Computed values

| Formula | Symmetry | Case | Functional | Remark | Ionization potential [eV] | measured |
|---|---|---|---|---|---|---|
| GdAlO3 perovskite | #62 | (100) face, 5.3 Å thick layer | HSE | - | 6.55 | - |
| zinc hafnium nitride (ZnHfN2) | #122 | (110) face, 8.3 Å thick layer | HSE | - | 4.47 | - |
| cadmium mercury telluride (CdHgTe2) | #156 | (11-20) face, 11.5 Å thick layer | r2SCAN+rVV10 | - | 5.36 | - |
| Sr2Bi2O2Se3 | #12 | (010) face, 4.1 Å thick layer | rev-vdW-DF2 | - | 5.19 | - |
| Ga2Al3AsSb4 | #8 | (010) face, 8.6 Å thick layer | sX-LDA | - | 5.34 | - |
| potassium sodium antimonide (KNa2Sb) | #225 | (110) face, 10.9 Å thick layer | rev-vdW-DF2 | - | 3.34 | - |
| iron bismuth oxide (FeBiO4) | #109 | (110) face, 4.8 Å thick layer | HSE | - | 6.52 | - |
| HfZr2S3Se3 | - | sheet | DFT-LDA | - | 6.04 | - |
| Ga5N2As2Sb | R3m | (11-20) surface, 5.6 Å film | r²SCAN | - | 5.11 | - |
| potassium thallium selenide (KTlSe2) | #140 | (100) face, 12.0 Å thick layer | TASK | - | 5.90 | - |
| cesium beryllium phosphide (Cs4BeP2) | #166 | (11-20) face, 9.0 Å thick layer | HLE17 | - | 2.67 | - |
| thallium titanium oxide (Tl2TiO3) | #62 | (100) face, 12.6 Å thick layer | HSE | - | 5.57 | - |
| Pb7S3Se4 | #12 | (110) face, 8.3 Å thick layer | HSE | - | 5.11 | - |
| Sn4Ge4Se5Te3 | #6 | sheet, 1 monolayer | DFT-LDA | doubtful | 4.40 | - |
| Na4AgI5 | R-3m | (11-20) surface, 4.5 Å film | r2SCAN-L | - | 5.52 | - |
| WMoS3Se | - | sheet | r2SCAN+rVV10 | doubtful | 5.70 | - |
| Mg2C | Fm-3m | (110) surface, 15.3 Å film | PBEsol+D3(BJ) | - | 4.03 | - |
| Pb2SeTe | #160 | (11-20) face, 8.7 Å thick layer | SOGGA | - | 4.66 | - |
| GeS | P3m1 | sheet, 1 layer | rVV10 | doubtful | 6.67 | GeS (orthorhombic layered, Pnma): ionisation energy = 5.74 eV (XPS) |
| InGeO3 | #162 | (10-10) face, 9.2 Å thick layer | GGA-PBEsol | - | 5.70 | - |
| magnesium cadmium zinc selenide (Mg2CdZnSe4) | #8 | (010) face, 10.4 Å thick layer | GGA-PBEsol | - | 6.00 | - |
| strontium titanium oxide (SrTiO3) | #11 | (100) face, 5.4 Å thick layer | r²SCAN | - | 5.21 | SrTiO3 (cubic perovskite, Pm-3m): ionisation energy = 7.5 eV ((001) face, photoelectron spectroscopy) |
| potassium titanium fluoride (K2TiF5) | #71 | (100) face, 4.0 Å thick layer | HSE | - | 3.33 | - |
| CsUAuTe3 | Cmcm | (110) surface, 4.2 Å film | HSE | doubtful: this k-mesh is coarse for a metal | 4.72 | - |